First-principles data

At the PBEsol level, tetragonal ordered AlAs₀.₅Sb₀.₅ in P4̄m2 shows a cell parameter a of 4.181 Å, a unit-cell edge length c of 5.920 Å, a mass density of 4.021 g/cc, a mean nearest-neighbour distance of 2.531 Å and a mean nearest-neighbour (NN) distance of aluminum for a coordination number of 4 of 2.563 Å. According to PBE, monoclinic Sc₃In₂AlN₆ in C2/m has a cell parameter a of 13.85 Å, a lattice constant b of 3.221 Å, a unit-cell edge length c of 6.375 Å, a mass density of 5.678 g/cc, a mean nearest-neighbour distance of 2.189 Å and an angle β between the conventional lattice vectors a and c of 102.0 deg. According to PBE, arsenic incorporated on the germanium sublattice (next to 3 Ge and 1 Si) in trigonal ordered Si₀.₅Ge₀.₅ in P3m1 (1-in-27 replacement) has a cell parameter a of 3.981 Å, a unit-cell edge length c of 9.710 Å, a mean dopant-site bond length (CN = 4) of 2.494 Å and an atomic volume change ΔΩ/Ω_0 of 0.528 %. According to PBEsol, silicon incorporated on the aluminum sublattice in tetragonal ordered AlSb₀.₂₅As₀.₇₅ in P4̄2m (6.25% Si-doped, under +1.5% (001) epitaxial strain) has a cell parameter a of 5.891 Å, a unit-cell edge length c of 5.666 Å, a mean dopant-site bond length (CN = 4) of 2.470 Å and an atomic volume change ΔΩ/Ω_0 of -0.590 %. At the r2SCAN level, Ag substituting for Zn (site 1 of 2) in MgZnTe2 in R3m (1 in 8) shows a cell parameter a of 4.434 Å, a unit-cell edge length c of 44.10 Å, a mean dopant-site bond length (CN = 4) of 2.774 Å and an atomic volume change ΔΩ/Ω_0 of 0.570 %. According to PBEsol, Cd substituting for V in CuVSSe in Pmm2 (25% Cd) has a cell parameter a of 3.881 Å, a lattice constant b of 3.860 Å, a unit-cell edge length c of 5.368 Å, a mean dopant-site bond length (CN = 4) of 2.524 Å and an atomic volume change ΔΩ/Ω_0 of 2.877 %. At the PBEsol level, tetragonal RhCuAl₂ in P4/mmm shows a cell parameter a of 2.971 Å, a unit-cell edge length c of 5.958 Å, a mass density of 6.957 g/cc, a mean nearest-neighbour distance of 2.574 Å and a minimum atomic pair distance r_min of 2.573 Å. According to LDA, tellurium incorporated on the arsenic sublattice (next to 1 Ga and 3 In) in trigonal InGa₂As₂Sb in P3m1 (Te doping level: 25%) has a cell parameter a of 4.201 Å, a unit-cell edge length c of 10.69 Å, a mean dopant-site bond length (CN = 4) of 2.834 Å and an atomic volume change ΔΩ/Ω_0 of 5.426 %. At the PBE level, a (112̄0)-oriented film of Al₄C₂Si (thickness t ≈ 7 Å (ordered-cell indices)) shows a cell parameter a of 6.157 Å, a lattice constant b of 9.368 Å, a mean nearest-neighbour distance of 2.037 Å and a vertical distance between the top and bottom atoms of 6.381 Å. According to PBE, hcp Ni in P6₃/mmc has a cell parameter a of 2.482 Å, a unit-cell edge length c of 4.087 Å, a mass density of 8.940 g/cc, a mean nearest-neighbour distance of 2.482 Å and a minimum atomic pair distance r_min of 2.482 Å. Experimentally, Ni (P63/mmc) has a = 2.495, c = 4.048 Å (hcp, 298 K). Experimentally, Ni (Fm-3m) has a density of 8.9 g/cm³ (fibre). At the PBEsol level, monoclinic V₂NbTe₆ in C2/m shows a cell parameter a of 14.38 Å, a lattice constant b of 3.538 Å and a unit-cell edge length c of 9.169 Å. At the PBE level, phosphorus incorporated on the boron sublattice (site 3 of 4) in monoclinic Fe₃CoB₄ in Pm (P doping level: 25%) shows a cell parameter a of 4.010 Å, a lattice constant b of 3.174 Å, a unit-cell edge length c of 5.411 Å, a mean dopant-site bond length (CN = 2) of 2.034 Å and an atomic volume change ΔΩ/Ω_0 of 8.748 %. According to PBEsol, copper incorporated on the magnesium sublattice in geikielite (MgTiO₃) in R3̄ (1-in-8 replacement) has a cell parameter a of 5.046 Å, a unit-cell edge length c of 13.85 Å, a mean dopant-site bond length (CN = 6) of 2.088 Å and an atomic volume change ΔΩ/Ω_0 of -0.208 %. At the PBE level, trigonal Hf₂TiCN₂ in P3̄m1 shows a cell parameter a of 3.186 Å and a unit-cell edge length c of 7.722 Å. At the LDA level, P substituting for S (site 1 of 4) in Cd3ZnS4 in P3m1 (under -2.4% of biaxial strain in the (0001) plane (on the ordered crystal's own axes), 25% P) shows a cell parameter a of 3.874 Å, a unit-cell edge length c of 13.66 Å, a mean dopant-site bond length (CN = 4) of 2.454 Å and an atomic volume change ΔΩ/Ω_0 of 1.314 %. According to PBE, In substituting for Si (site 1 of 2) in BaSrSi4 in P-3m1 (1 in 16) has a cell parameter a of 4.090 Å, a unit-cell edge length c of 10.43 Å, a mean dopant-site bond length (CN = 3) of 2.587 Å and an atomic volume change ΔΩ/Ω_0 of 2.583 %. At the LDA level, hexagonal MoSn₂ in P6₂22 shows a cell parameter a of 5.142 Å, a unit-cell edge length c of 7.353 Å, a mass density of 9.864 g/cc, a mean nearest-neighbour distance of 2.859 Å and a minimum atomic pair distance r_min of 2.859 Å. According to PBE, Ti substituting for Mn (site 1 of 2) in Mn3Co3Sn2 in Amm2 (8.33% Ti) has a cell parameter a of 4.345 Å, a lattice constant b of 5.596 Å, a unit-cell edge length c of 9.227 Å, a mean dopant-site bond length (CN = 12) of 2.744 Å and an atomic volume change ΔΩ/Ω_0 of 1.334 %. At the PBEsol level, trigonal YAl₂Si₂ in P3̄m1 shows a cell parameter a of 4.176 Å, a unit-cell edge length c of 6.494 Å, a mass density of 3.369 g/cc, a mean nearest-neighbour distance of 2.581 Å and a minimum atomic pair distance r_min of 2.493 Å. In the lab, YAl2Si2 (P-3m1) shows a = 4.195, c = 6.581 Å (diffraction). At the PBEsol level, Ta2CrSi6 in C222 shows a cell parameter a of 4.616 Å, a lattice constant b of 8.161 Å, a unit-cell edge length c of 6.454 Å, a mass density of 7.956 g/cc, a mean nearest-neighbour distance of 2.499 Å and a minimum atomic pair distance r_min of 2.480 Å. At the PBE level, orthorhombic CoNiGe₂ in Pmc2₁ shows a cell parameter a of 3.424 Å, a lattice constant b of 5.943 Å, a unit-cell edge length c of 5.306 Å, a mass density of 8.086 g/cc, a mean nearest-neighbour distance of 2.344 Å and a minimum atomic pair distance r_min of 2.339 Å. According to PBE, fluorine incorporated on the oxygen sublattice in tetragonal ordered Mg₀.₅Zn₀.₅O in P4̄m2 (1-in-16 replacement) has a cell parameter a of 3.304 Å, a unit-cell edge length c of 4.592 Å, a mean dopant-site bond length (CN = 4) of 2.203 Å and an atomic volume change ΔΩ/Ω_0 of 2.173 %. According to PBE+D3(BJ), monoclinic AlCl₃ in C2/m has a cell parameter a of 5.935 Å, a lattice constant b of 10.27 Å, a unit-cell edge length c of 6.177 Å, a mass density of 2.475 g/cc, a mean nearest-neighbour distance of 2.329 Å and an angle β between the conventional lattice vectors a and c of 108.2 deg. Measurements on AlCl3 (C2/m) find a = 5.914, b = 10.234, c = 6.148 Å (diffraction structure refinement, on the paper's own axes) and a density of 2.44 g/cm³ (D015). At the PBEsol level, Ni substituting for Ag (next to 1 Br and 3 Cl) in Ag2ClBr in P3m1 (1 in 18) shows a cell parameter a of 4.238 Å, a unit-cell edge length c of 6.839 Å, a mean dopant-site bond length (CN = 4) of 2.314 Å and an atomic volume change ΔΩ/Ω_0 of -1.924 %.